| Compound | Symmetry | Case | Theory | Remark | Result | experimental value |
|---|---|---|---|---|---|---|
| Ga2Al3PAs4 | Imm2 | - | MACE-MPA-0 (machine-learned potential) | - | softest optical mode frequency at q = 0 (negative if unstable) 63.20 cm⁻¹ | - |
| In2SnS4 | Cmcm | - | DFT-PBEsol | - | formation energy -0.5 eV per atom | - |
| Nb2Co2SiGe | P-4m2 | +1.2% uniaxial strain parallel to [001] | MACE-MPA-0 (machine-learned potential) | - | average volume per atom 16 Å³ per atom | - |
| Ga3Al3N5P | Pmm2 | - | MS2 | - | electronic DOS in a window of about ±0.4 eV centered on the Fermi energy 0.034 states/eV per atom | - |
| Sn2Hg2SeTe3 | I4/mmm | - | PET-OMAD-S (machine-learned potential) | - | modulus of rigidity (Hill average) 17.30 GPa; Young's modulus (Voigt–Reuss–Hill average) 46.47 GPa; elastic tensor component C11 99.80 GPa; elastic tensor component C12 27.03 GPa; elastic tensor component C13 30.00 GPa; elastic tensor component C33 74.36 GPa | - |
| Zr3AlSe | Cmcm | - | DFT-PBEsol | - | elastic-constant Debye temperature T_D 357.1 K | - |
| AuBiTe | C2/c | biaxial ε_∥ = +1.6%, (001) plane | DFT-PBEsol | doubtful: it relaxed to a cell whose proportions differ from the given one's by over 8% | average volume per atom 28 Å³ per atom | - |
| Ti2PSe2 | R-3m | - | RPA@r2SCAN | doubtful: it includes the strain energy of another functional's geometry | formation energy -1.2 eV per atom | - |
| Ge6SiC | P3m1 | biaxial ε_∥ = -1.2%, (0001) plane | PET-OMat-S (machine-learned potential) | - | average volume per atom 20 Å³ per atom | - |
| PbWS2Se2 | C2/m | - | PET-OMat-S (machine-learned potential) | doubtful: it includes the strain energy of another functional's geometry | formation energy -0.3 eV per atom | - |
| Na4AgI5 | R-3m | - | SevenNet-0 (machine-learned potential) | without LO-TO splitting | highest-frequency Γ mode without LO–TO splitting 155 cm⁻¹ | - |
| La18Ir3CoNi2 | P-1 | - | DFT-r2SCAN | - | d_max from Ni to its first coordination shell 2.845 Å | - |
| Nb3VPt8 | Immm | - | DFT-r2SCAN | - | electronic DOS in a window of about ±0.4 eV centered on the Fermi energy 0.483 states/eV per atom | - |
| 6H-ZnS | P63mc | +3% uniaxial strain along [11-20] | DFT-PBEsol | - | average volume per atom 19 Å³ per atom | unstrained ZnS (10-layer polytype, P63mc): volume = 19.76 Å³/atom (diffraction) |
| Ru2RhCo4Ni | P4/mmm | - | DFT-PBEsol | - | elastic tensor component C11 378.1 GPa; elastic tensor component C12 156.5 GPa; elastic tensor component C13 210.7 GPa; elastic tensor component C33 404.0 GPa; elastic tensor component C44 203.1 GPa; Poisson's ratio from the Hill-averaged bulk and shear moduli 0.259 | - |
| SrPbMgH6 | P3m1 | [0001]–[1-100] shear strain: +2.4% | PET-OMAD-S+D3(BJ) (machine-learned potential) | - | E_strained − E_unstrained 0.630 meV per atom; τ_shear 0.773 GPa | - |